Benchmark for Bi8Se9 (R-3m)

Lattice constant c: measured: 97.1 Å (powder X-ray diffraction); 97.4 Å (single crystal) | calculated: r2SCAN+D3(BJ) 99.91 Å
Formation energy: measured: -500 kJ/mol, or -0.305 eV/atom (formation enthalpy, powder, 298 K, EMF of concentration cells) | calculated: SevenNet-l3i5+D3(BJ) (machine-learned potential) -0.359 eV/atom; rev-vdW-DF2 -0.322 eV/atom; rVV10 -0.337 eV/atom; r2SCAN+rVV10 -0.383 eV/atom; r2SCAN+D3(BJ) -0.384 eV/atom; r2SCAN+D4 -0.384 eV/atom
Lattice constant a: measured: 4.222 Å (powder X-ray diffraction); 4.16 Å | calculated: r2SCAN+D3(BJ) 4.189 Å